compound, symmetry, system, measured, functional, remark, result
Fe9Ge, C2/m, no spin, -, GGA-PBEsol, "doubtful: the cells may differ in a second way, such as a distortion that only some of them made, so their differences needn't come from the stated change", atomic volume 10.5 Å3/atom
MnCrB8, No. 10, -, -, GGA-PBEsol, -, electronic DOS in a window of about ±0.2 eV centered on the Fermi energy 0.225 states/eV per atom; spin polarization near EF 40.13 %; G_VRH 261.0 GPa; Hill Young's modulus EH 599.3 GPa; highest spin magnetic moment among all atomic sites 0.524 μ_B; Poisson's ratio (Hill) 0.148
Sc3GaAl3N7, No. 160, -, -, PET-MAD-S 1.6 (machine-learned potential), -, G_VRH 156.9 GPa; Hill Young's modulus EH 382.0 GPa; elastic stiffness coefficient c11 474.2 GPa; elastic stiffness coefficient c12 127.0 GPa; elastic stiffness coefficient c13 76.90 GPa; elastic stiffness coefficient c33 516.4 GPa
PdAuCu3, No. 15, -, -, HSE06, -, electronic DOS in a window of about ±0.2 eV centered on the Fermi energy 0.225 states/eV per atom
C8H6F3NO, No. 2, at a pressure of 1.5 GPa, -, LDA, -, computed bandgap energy 3.22 eV
Mg4Zn3O7, No. 160, (11-20)-plane biaxial strain: -3%, -, r²SCAN, -, length of lattice vector c 49.72 angstrom; density ρ 5.287 g cm⁻³; ⟨dNN⟩ 2.047 angstrom; shortest O–neighbor distance in the first coordination shell 2.034 angstrom; distance from oxygen to the furthest atom in its first coordination sphere 2.133 angstrom; strain perpendicular to the (11-20) plane 2.041 %
Hf3Ti2S5Se5, No. 8, (010)-plane biaxial strain: -1%, -, HISS, -, computed direct band gap 1.038 eV
C30H12O4, P-1, -, -, rVV10, -, E_form -0.23 eV/atom
Hf5Ga2N3, No. 166, -, -, SOGGA, -, computed bandgap energy 0.00 eV
Ti2CoCuAl4, No. 166, "+1% (11-20) biaxial strain, out-of-plane dimension fixed", -, r²SCAN, -, computed bandgap energy 0.00 eV
Sr3Fe3Si2NbO14, P321, spins up-up-down, "Sr3Fe3Si2NbO14 (P321): ordered moment 3.87 μB (for Fe, 1.8 K, neutron powder diffraction)", GGA-PBEsol, "doubtful: differences from other cells or methods may come from unequal k-meshes, smearings or other settings", highest spin magnetic moment among all atomic sites 3.520 μ_B
Zn2SSe, Cm, Cm order with 61% unlike pairs, -, GGA-PBEsol, -, atomic volume 20.7 Å3/atom